DFT results

Pb3Si2C3, As atom occupying a Pb lattice site (As_Pb) (next to 1 C) in a sheet, 16.7% As
functional: PBE
DOS near EF (about ±0.4 eV): 0.190 states/eV per atom

(001) orthorhombic TiO2 surface (Pnma), 18.0 Å film
functional: PBEsol
ionization potential: 6.65 eV
experiment: TiO2 (P42/mnm): ionisation energy 7.36 eV (single crystal, (001) face, photoelectron spectroscopy)

AuLiGa (F-43m)
functional: PBEsol
DOS near EF (about ±0.4 eV): 0.420 states/eV per atom

(11-20) rhombohedral Al2AsSb surface (R3m), 4.2 Å film
functional: HSE06@PBE
calculated lowest direct bandgap: 2.459 eV

α-cristobalite GeO2 (P41212), (001) surface, 5.4 Å film
functional: PBEsol
ionization potential: 8.09 eV

cubic TaNa3S4 (P-43m), neutral vacancy on the S sublattice (V_S), 32-atom cell
functional: r2SCAN
maximum host-atom displacement Δr_max: 0.292 Å

(11-20) rhombohedral In3Ga2As5 surface (R3m), 4.2 Å film
functional: HSE06+D4
ionization potential: 5.59 eV

rhombohedral Al3InO6 (R3), neutral Li interstitial (Li_i), 40-atom cell, from the pure elements
functional: PBE
ΔEf: 0.95 eV

MoSi2, (100) thin film, about 8 Å thick
functional: PBE
DOS near EF (about ±0.2 eV): 0.573 states/eV per atom

tetragonal Hf2SiAs3 (P-4m2), P atom occupying an As lattice site (P_As) (8-fold site), 1 in 12
functional: PET-OMAD-S (machine-learned potential)
substitution energy: -0.43 eV

trigonal Hf2SSe2Te (P3m1), I atom occupying a Te lattice site (I_Te), 1 in 4
functional: r²SCAN+D3(BJ)
remark: doubtful
DOS near EF (about ±0.4 eV): 0.194 states/eV per atom

(11-20) trigonal Pb2STe surface (P3m1), 8.6 Å film
functional: HSE06@PBE
calculated energy gap: 1.02 eV